| Compound | Space group | Case | Method | Remark | Theoretical E<sub>g</sub>^dir [eV] | expt. |
|---|---|---|---|---|---|---|
| 6H-SiC | - | +3% biaxial strain in the (0001) plane | revPBE | - | 3.117 | unstrained SiC (cubic, F-43m): smallest direct gap = 6.0 eV (300 K) |
| ZnS | No. 194 | - | HSE06 | - | 3.121 | ZnS (sphalerite, F-43m): band gap = 3.6 eV (at Γ) |
| H<sub>3</sub>TeCCl<sub>3</sub> | No. 14 | - | HSE06@PBE | - | 4.132 | - |
| B2NP | Cmm2 | at 1.5 GPa | HSE06@PBE | - | 1.646 | - |
| YAlO<sub>3</sub> | No. 167 | - | r²SCAN | - | 5.690 | - |
| SiGe3C4 | P-43m | +2% uniaxial strain along [001] | AM05 | - | 1.569 | - |
| AgSbNCl | R3m | - | rev-vdW-DF2 | - | 1.155 | - |
| γ-GeTe | - | - | LDA | doubtful: the gap is so narrow that the bands may be crossed or inverted | 0.123 | - |
| GaAl<sub>5</sub>Sb<sub>3</sub>As<sub>3</sub> | No. 6 | +1% uniaxial strain along [001] | HSE06@PBE | - | 1.159 | - |
| La<sub>2</sub>GaAlO<sub>6</sub> | No. 148 | - | GW (G0W0 from PBE) | - | 6.547 | - |
| Zr2I3Br3 | Pm | - | HSE06 | - | 0.622 | - |
| SnO2 | C2 | +1% biaxial strain in the (001) plane | PBE0@PBE | - | 4.748 | unstrained SnO2 (P42/mnm): band gap = 3.6 eV (300 K, optical) |
| AlTaO4 | Cmc21 | +6.75% shear strain between [001] and [010] | HSE03 | - | 4.688 | - |
| HfNF | F-43m | -3.6% uniaxial strain along [111] | r²SCAN+D3(BJ)-ATM | - | 4.677 | - |
| AgAlO2 | P63/mmc | +1.5% biaxial strain in the (0001) plane | PBE0@PBE | - | 4.978 | - |
| LaSc<sub>2</sub>LuO<sub>6</sub> | No. 146 | - | HSE06 | - | 6.148 | - |
| ordered Sc<sub>0.5</sub>Ga<sub>0.5</sub>N | No. 12 | - | PBEsol | - | 1.135 | - |
| WO2 | - | sheet | PBE | - | 1.994 | - |
| KNaMgF<sub>4</sub> | No. 107 | - | PBE+rVV10L | - | 6.235 | - |
| Pb<sub>4</sub>SSe<sub>2</sub>Te | No. 12 | - | GLLB-SC | - | 0.999 | - |
| CdSnGe<sub>2</sub>O<sub>4</sub> | No. 8 | - | HSE06@PBE | - | 1.942 | - |
| La<sub>2</sub>YLuO<sub>6</sub> | No. 14 | +3% biaxial strain in the (001) plane, other dimensions held | PBE | - | 4.243 | - |
| K<sub>2</sub>Li<sub>8</sub>TaNbO<sub>10</sub> | No. 1 | - | optB86b-vdW | - | 4.224 | - |
| wurtzite HgTe | P63mc | - | B3LYP | doubtful: the k-mesh, or the interpolation on it, may be too coarse | 0.492 | HgTe (zincblende, F-43m): band gap = 0.0 eV (298 K, zero-gap, direct) |
| TiSiC<sub>2</sub> | No. 186 | - | HSE06 | - | 1.895 | - |
| Y<sub>3</sub>InN<sub>4</sub> | No. 65 | - | AM05 | - | 0.789 | - |
| GeSi2O6 | C2 | +2.4% uniaxial strain along [001] | HSE06@PBE | - | 6.826 | - |
| GaAlPAs | No. 160 | - | rSCAN | - | 1.803 | - |
| Si2N2O | Cmc21 | +2.4% uniaxial strain along [010], other dimensions held | PBE0@PBE | - | 7.012 | - |
| MgCdSe2 | P3m1 | - | HSE06@PBE | - | 2.113 | - |
| HfZrTiGeO<sub>8</sub> | No. 82 | +1.5% uniaxial strain along [001], other dimensions held | optB88-vdW | - | 3.439 | - |
| Na<sub>2</sub>Li<sub>2</sub>OS | No. 160 | - | HSE06@PBE | - | 3.350 | - |